Calculated properties

scheelite-type lead tungsten oxide (space group I4_1/a) | DFT-PBE | polycrystalline shear modulus G 23.1 GPa | isotropic Young's modulus 62.0 GPa | Poisson's ratio (polycrystalline average) 0.342 | second-order elastic constant C11 99.8 GPa | second-order elastic constant C12 58.2 GPa | second-order elastic constant C13 47.8 GPa
Cs2TlAgBr6 (space group Fm-3m) | r2SCAN, corrected for spin-orbit coupling | E_f -1.21 eV/atom
cobalt triantimonide skutterudite | r2SCAN0 | characteristic Debye temperature Θ 358 K [experiment: Debye temperature 307 K (skutterudite)]
NaYbS2 (space group R-3m) | revPBE+D3 | theoretical E_gap 0.00 eV [experiment: optical gap 2.7 eV (roughly, at an unstated temperature, by optical absorption)]
tetragonal dimanganese antimonide (space group P4/nmm) | vdW-DF3-opt2 | E_f 0.06 eV/atom [experiment: formation enthalpy -27 kJ/mol, or -0.095 eV per atom (give or take 0.015, at 298 K, by direct synthesis calorimetry)]
Fe2As (space group P4/nmm) | BLYP | longitudinal sound velocity 3.70 km s⁻¹ | shear-wave speed 1.69 km s⁻¹ | characteristic Debye temperature Θ 223 K [experiment: Debye temperature 296 K (polycrystal, calorimetric, low-temperature specific heat)]
Mn7SiO12 (space group I4_1/acd) | MS2 | cell parameter a 9.424 Å | unit-cell edge length c 18.604 Å [experiment: a = 9.44, c = 18.76 Å (braunite)]
caesium hydroxide (CsOH) (space group Cmc2_1) | PET-MAD (a learned potential that was trained on r2SCAN), at its own relaxed structure and not DFT's | mean atomic volume 18.3 Å³/atom